Calculated properties

Calculations on ordered Sn₀.₅Ge₀.₅Se (No. 166) (-0.75% strain applied along the [11̄00] axis) with PET-OMAD-S (machine-learned potential) yield an energy difference ΔE with respect to the unstrained lattice of 0.243 meV per atom and a stress along the uniaxial loading direction (positive for tension) of -0.438 GPa.

Calculations on PbGe5 (C2/m) (-1.5% uniaxial strain along [100]) with WC yield a calculated energy band gap of 0.00 eV.

With LDA, we obtain for TiCrSe₃ (No. 161) a net magnetization of 0.43 μB per atom.

Calculations on CoAgZn₂ (No. 123) ((001) plane strained biaxially by +1%) with PET-MAD-S 1.6 (machine-learned potential) yield a volume per atom of 13.4 Å³/atom.

With GGA-PBEsol, we obtain for Fe2In (Cmmm) (remark: not the ground state) a volume per atom of 14.0 Å³/atom.

With MACE-MPA-0 (machine-learned potential), we obtain for Zr₂SiN₄ (No. 74) a bulk modulus B0 of 182 GPa.

Calculations on ordered PbTe₀.₂₅Se₀.₇₅ (No. 221) (uniaxial strain ∥ [111]: -3.6%, transverse dimensions constant) with GGA-PBE yield a stress along the uniaxial loading direction (positive for tension) of -2.377 GPa.

When PbSe (Fm-3m) is measured, the volume is 28.71 Å³/atom (diffraction). Calculations on B1 lead selenide with LDA yield a volume per atom of 27.9 Å³/atom.

Calculations on hafnium monosilicide (HfSi) (No. 194) with LAK (remark: doubtful: the k-mesh, or the interpolation on it, may be too coarse) yield a density of electronic states g(E) within roughly 0.2 eV on either side of the Fermi level of 0.257 states/eV per atom and an avg. Fermi velocity vF of 6.015 10⁵ m/s.

Calculations on CsNaCd8Bi6 (Pmmm) with GGA-PBEsol yield a density of electronic states g(E) within roughly 0.4 eV on either side of the Fermi level of 0.292 states/eV per atom.

Calculations on a 2D sheet of ordered TiS₁.₅Se₀.₅ (cell parameters taken from Mo₂S₃Se) with GGA-PBE (remark: doubtful) yield a density of electronic states g(E) within roughly 0.2 eV on either side of the Fermi level of 0.208 states/eV per atom.

With HSE03, we obtain for SbFeO₂F₂ (No. 15) (external pressure of 6 GPa) a net magnetization of 0.00 μB per atom.

Calculations on a 2D sheet of AlGaCuS₄ with optB88-vdW (remark: doubtful) yield a work function φ of 6.76 eV.

Calculations on IrNi5Cu2Al8 (Cmmm) (+2.4% uniaxial strain along [100]) with GGA-PBEsol yield a maximum distance from Ni to its first-shell neighbors of 2.523 angstrom and a ⟨ε⊥⟩ of -1.036 %.

Calculations on ordered GaP₀.₅Sb₀.₅ (No. 115) with PBEsol+D3(BJ) yield a volume per atom of 23.7 Å³/atom.

Calculations on AlGaZnO₄ (No. 160) with GGA-PBE yield a formation enthalpy of -2.02 eV/atom.

With LDA, we obtain for ordered SnS₁.₅Se₀.₅ (No. 8) (ordering with Cm symmetry, 33% of pairs unlike) a volume per atom of 22.6 Å³/atom.

Calculations on Ni₃ZnN (No. 221) (cell parameters taken from Mn₃ZnN) with SCAN yield a density of electronic states g(E) within roughly 0.2 eV on either side of the Fermi level of 0.700 states/eV per atom and a maximum spin magnetic moment on a single atom of 0.000 μB.

With Stillinger-Weber (force field), we obtain for ordered ZnS₀.₂₅Se₀.₅Te₀.₂₅ (No. 25) (+1% strain applied along the [100] axis) an energy difference ΔE with respect to the unstrained lattice of 0.734 meV per atom and a stress along the uniaxial loading direction (positive for tension) of 1.006 GPa.

With r2SCAN+D3(BJ), we obtain for YSc2Ga2N5 (Imm2) a CBM effective mass of 0.36 mₑ.

Calculations on ordered Zr₀.₅Ti₀.₅O₂ (No. 115) (cell parameters taken from GeTiO₄) with GGA-PBE (remark: doubtful) yield a CBM effective mass of 1.12 mₑ.

Calculations on Sn₃V₂S₂Se₈ (No. 156) with optB88-vdW yield a density of electronic states g(E) within roughly 0.4 eV on either side of the Fermi level of 0.430 states/eV per atom, a spin polarization near EF of 69.00 % and a maximum spin magnetic moment on a single atom of 1.321 μB.

Calculations on CdCl2-type cobalt chloride (No. 166) (-1.6% strain applied along the [112̄0] axis) with HSE06 yield a net magnetization of 1.00 μB per atom.

When SnSe (α, Pnma) is measured, the Poisson's ratio is 0.22. With GGA-PBEsol, we obtain for rock-salt tin selenide (No. 225) (remark: doubtful) a Poisson's ratio (Hill) of 0.258.

Calculations on AuInO₂ (No. 166) with MACE-MPA-0 (machine-learned potential) yield a Hill shear modulus of 37.25 GPa, a modulus of elasticity (Hill average) of 100.2 GPa, an elastic stiffness c11 of 144.1 GPa, an elastic stiffness c12 of 66.54 GPa, an elastic stiffness c13 of 84.56 GPa and an elastic stiffness c33 of 249.9 GPa.

With PBEsol+D3(BJ), we obtain for H₂ZnSO₅ (No. 2) (-3.6% (100) biaxial strain, out-of-plane dimension fixed) (remark: doubtful: the differences between the cells may be largely numerical noise or rounding) a directional harmonic mean hole mass ⟨1/mh*⟩⁻¹ of 1.711 mₑ.

Calculations on Os₄Li₃Si₃ (No. 12) with PET-MAD-S 1.6 (machine-learned potential) yield a formation enthalpy of -0.12 eV/atom.

With rev-vdW-DF2, we obtain for MoReSe4 (P-6m2) a net magnetization of 0.06 μB per atom.

With TPSS, we obtain for titanium orthosilicate (TiSiO₄) (No. 65) ((010) plane strained biaxially by +0.8%) a calculated energy band gap of 1.30 eV.

With LDA, we obtain for Ga2PBr (P-6m2) a calculated direct gap Eg,dir of 0.795 eV.

With GGA-PBEsol, we obtain for TaMn₂ Laves phase ((0001) plane strained biaxially by -0.8%) an out-of-plane strain normal to (0001) of 0.779 %.

With MACE-MPA-0 (machine-learned potential), we obtain for EuSrSeTe (R3m) (-4.5% uniaxial strain along [0001]) an energy difference ΔE with respect to the unstrained lattice of 10.01 meV per atom and a stress along the uniaxial loading direction (positive for tension) of -2.052 GPa.